How well do first-principles methods describe alluaudite NaFe3(PO4)3?

Volume
- lab: 11.54 Å³/atom (diffraction)
- calculated, r2SCAN+U: 11.16 Å³/atom